First-principles data

r2SCAN gives In5GaP4Sb2 in Pmm2 (-1.6% biaxial strain in the (010) plane) a volume of 27.0 Å³/atom.

r2SCAN gives Cu3Tl2SeS in R3m a volume of 20.8 Å³/atom.

r2SCAN predicts that KReF6 in Fm-3m has a volume of 23.0 Å³/atom.

PBEsol predicts that nickel germanide in C2/m has a volume of 13.3 Å³/atom. In the lab, NiGe (Pnma) shows a volume of 13.40 Å³/atom (diffraction).

r2SCAN+D3(BJ) gives Ba3N in Cmme a volume of 41.2 Å³/atom.

HSE06 gives Fr2PdF6 in Fm-3m a volume of 22.4 Å³/atom.

rVV10 gives chromium selenide bromide in C2/m (spins parallel) a volume of 23.7 Å³/atom.

Stillinger-Weber (force field) predicts that ordered Zn0.5Hg0.5S0.25Te0.75 in R3m has a volume of 28.7 Å³/atom.

PET-MAD-S 1.6 (machine-learned potential) predicts that C40 chromium disilicide in P6_222 (+2% uniaxial strain along [11-20]) has a volume of 11.8 Å³/atom. Measurements on unstrained CrSi2 (P6422) find a volume of 12.02 Å³/atom (diffraction).

r2SCAN+rVV10 gives Ta2Cr in I4/mmm a volume of 15.7 Å³/atom.

PBEsol predicts that In2F3 in C2/m (+1.5% biaxial strain in the (001) plane) has a volume of 18.3 Å³/atom.

BEEF-vdW gives phosphorus pentaiodide in P4/nmm (remark: doubtful: it relaxed to a cell whose proportions differ from the given one's by over 8%) a volume of 46.8 Å³/atom.

PBEsol predicts that Y2AuPd3 in P4mm (+1% uniaxial strain along [100]) has a volume of 19.0 Å³/atom.

MS2 predicts that VMn2 in Fd-3m has a volume of 11.4 Å³/atom.

r2SCAN+SOC predicts that molybdenum mononitride in P6_3/mmc (+0.8% uniaxial strain along [1-100]) has a volume of 10.0 Å³/atom. Measurements on unstrained MoN (P63mc) find a volume of 10.01 Å³/atom (diffraction).

PET-OMAD-S (machine-learned potential) predicts that LaPtPb2Si in I4mm has a volume of 24.2 Å³/atom.

HSE06 predicts that KAlSiO4 in I-4 (-1% biaxial strain in the (001) plane) has a volume of 15.3 Å³/atom. When unstrained KAlSiO4 (P63) is measured, the volume is 14.35 Å³/atom (diffraction).

r2SCAN+rVV10 predicts that CH2ClI in Pna2_1 (remark: doubtful: it relaxed to a cell whose proportions differ from the given one's by over 8%) has a volume of 19.3 Å³/atom. When it is measured, the volume is 20.71 Å³/atom (180 K, diffraction).

GFN1-xTB (tight binding) predicts that PbSiGe6 in I-4 (-1.5% biaxial strain in the (110) plane) has a volume of 25.3 Å³/atom.

PBEsol predicts that CaCu2O2 in I4_1/amd has a volume of 12.9 Å³/atom.

PBEsol gives AgPtB in P-3m1 (-2% uniaxial strain along [11-20]) a volume of 13.0 Å³/atom.

r2SCAN predicts that FeW3 in Fm-3m has a volume of 15.0 Å³/atom.

rVV10 gives As2SeTe2 in R-3m a volume of 27.9 Å³/atom.

r2SCAN predicts that Cr3RuAl4 in P4/mmm has a volume of 14.0 Å³/atom.

WC gives HgAlInS2Te2 in C2 a volume of 28.5 Å³/atom.

r2SCAN predicts that Ni3AuSn2Sb in Cm has a volume of 17.3 Å³/atom.

MACE-MPA-0 (machine-learned potential) gives B2 CoFe a volume of 11.7 Å³/atom. As measured, CoFe (Pm-3m) has a volume of 11.66 Å³/atom (diffraction).

SevenNet-l3i5 (machine-learned potential) predicts that CaPbSn2O6 in P4/mmm has a volume of 13.7 Å³/atom.

MS-B86bl predicts that TiCrP in P-62m (+0.8% biaxial strain in the (0001) plane) has a volume of 12.8 Å³/atom. As measured, unstrained TiCrP (P-62m) has a volume of 12.96 Å³/atom (diffraction).

optPBE-vdW gives indium in Fm-3m a volume of 28.2 Å³/atom. In experiments on In (I4/mmm), the volume is 25.49 Å³/atom (diffraction).

PBEsol gives α-boron a volume of 7.2 Å³/atom. Experiment gives B (R-3m) a volume of 7.32 Å³/atom (diffraction).

SevenNet-l3i5 (machine-learned potential) gives ordered CsPbAs0.5P0.5 in R3m a volume of 38.6 Å³/atom.